NbWV2Si4 (space group Pmm2) / PBEsol / calculated bandgap energy 0.00 eV
Ba₄SbNbS₈ (space group C2/m) / vdW-DF-C09 / calculated bandgap energy 0.00 eV
Cd₃Se₂Te (space group P3m1) / B3LYP / calculated bandgap energy 1.14 eV
Pb4P (space group I4/mmm) / rSCAN / calculated bandgap energy 0.00 eV
Mg₆SeTe₅ (space group P3m1) / HSEsol / calculated bandgap energy 2.72 eV
ordered CoGe₀.₅Si₀.₅ (space group P2₁), (100)-plane biaxial strain: -2.4% / PBE / calculated bandgap energy 0.00 eV
CSi₁₁ (space group Pmm2) / PBEsol / calculated bandgap energy 0.00 eV
Ag-Cu-Sn compound AgCu₅Sn₂ (space group Pm), biaxially strained by +2% in the (010) plane, cell otherwise fixed / optB88-vdW / calculated bandgap energy 0.00 eV
ordered Ge₂.₅Si₀.₅N₄ (space group R3̄m), (0001)-plane biaxial strain: -1.5% / PW91 / calculated bandgap energy 2.13 eV
Ba₂HfZrO₆ (barium hafnium zirconium oxide) (space group P4/mmm) / HSE06@PBE / calculated bandgap energy 5.17 eV
Mg₃ZnS₂Se₂ (space group I4/mmm), under uniaxial strain of +1.5% in the [100] direction / HSE06@PBE / calculated bandgap energy 1.02 eV
Si₂N₂O (space group Cmc2₁) / revPBE+D3(BJ) / calculated bandgap energy 5.11 eV
RuSi₂ (ruthenium silicide) (space group Fm3̄m), using the CoSi₂ cell parameters / optB88-vdW / calculated bandgap energy 0.00 eV
MgZn₂O₃ (magnesium zinc oxide) (space group Cm), (010)-plane biaxial strain: +1% / HSE06@PBE / calculated bandgap energy 3.07 eV; vs experiment: MgZn2O3 (alloy, P63mc): band gap = 3.99 eV (film, optical transmission)
ordered Si₀.₂₅Ge₀.₇₅O₂ (space group P3m1) / HSE06@PBE / calculated bandgap energy 4.76 eV
KFe₂S₆ (potassium iron sulfide) (space group Fd3̄m), P = 8 GPa / PBEsol (remark: not the ground state) / calculated bandgap energy 0.00 eV
zinc-blende BP (space group F-43m) / HSE06@PBE / calculated bandgap energy 1.99 eV; vs experiment: band gap = 2.1 eV
CsTlPb₂F₆ (cesium thallium lead fluoride) (space group R3) / PBE0@PBE / calculated bandgap energy 5.27 eV
Ba₂TaRuO₆ (barium tantalum ruthenium oxide) (space group P4/mmm) / LDA / calculated bandgap energy 0.00 eV
BiSbS3 (space group Pnma), on the lattice of BiSbSe3 / HSE06@PBE / calculated bandgap energy 2.01 eV
NaLuS₂ (sodium lutetium sulfide) (space group R3̄m), under uniaxial strain of +3% in the [11̄00] direction / HSE06@PBE / calculated bandgap energy 3.38 eV
ordered Sn₀.₅Ge₀.₅Te (space group R3̄m) / GLLB-SC / calculated bandgap energy 0.49 eV
H₄SnN₂F₂ (space group C2/m), +0.75% shear deformation between [001] and [010] / GLLB-SC / calculated bandgap energy 5.37 eV
ordered In₀.₅Ga₀.₅N (space group P4̄m2), (001)-plane biaxial strain: -2% / HSE06@PBE / calculated bandgap energy 1.18 eV; vs experiment: In0.5Ga0.5N (alloy, wurtzite, P63mc): band gap = 1.75 eV (film, 295 K, optical absorption)
Li2CaSiO4 (space group I-42m), at 7.5 GPa / HSE06@PBE / calculated bandgap energy 7.75 eV
InGaAl₂N₄ (indium gallium aluminum nitride) (space group P3m1), biaxially strained by +2% in the (112̄0) plane, cell otherwise fixed / HSE06@PBE / calculated bandgap energy 1.86 eV
LaYSc₂O₆ (lanthanum yttrium scandium oxide) (space group P4/mmm) / PBEsol / calculated bandgap energy 2.50 eV
BiGaS3 (space group R3c), at 0.5 GPa / SCAN / calculated bandgap energy 1.05 eV
TiTaCN (space group P3m1) / PBEsol / calculated bandgap energy 0.00 eV
ordered WS₀.₂₅Se₁.₇₅ (space group P3m1), ε = -3% along [112̄0], all other strain components zero / PBE+D3(BJ) / calculated bandgap energy 0.72 eV
LiRuN (lithium ruthenium nitride) (space group P6₃mc), biaxially strained by +2.4% in the (0001) plane, cell otherwise fixed / PBE / calculated bandgap energy 0.33 eV
AsNbO4 (space group Cmmm) / LDA / calculated bandgap energy 0.38 eV